DFT results

Task: estimate the revPBE+D3(BJ) result for body-centered tetragonal zinc oxide ((001) biaxial strain, ε = +3%).
Answer: cell volume per atom 13.0 Å3/atom
Experiment gives unstrained ZnO (P63mc) a volume of 11.90 Å³/atom (298 K, diffraction).

Q: What does rigid-ion Morse (force field) give for cubic SrTiO3 (space group Pm-3m) (at 3 GPa)?
A: The cell volume per atom is 11.9 Å3/atom.
Experimentally, SrTiO3 (Pm-3m) at ambient pressure has a volume of 11.85 Å³/atom (diffraction).

Task: estimate the r2SCAN+D3(BJ) result for zinc silicon nitride (space group #187).
Answer: cell volume per atom 9.9 Å3/atom

Q: What does CHGNet 0.3.0 (machine-learned potential) give for ScNi2Si2 (space group I4/mmm)?
A: The cell volume per atom is 13.9 Å3/atom.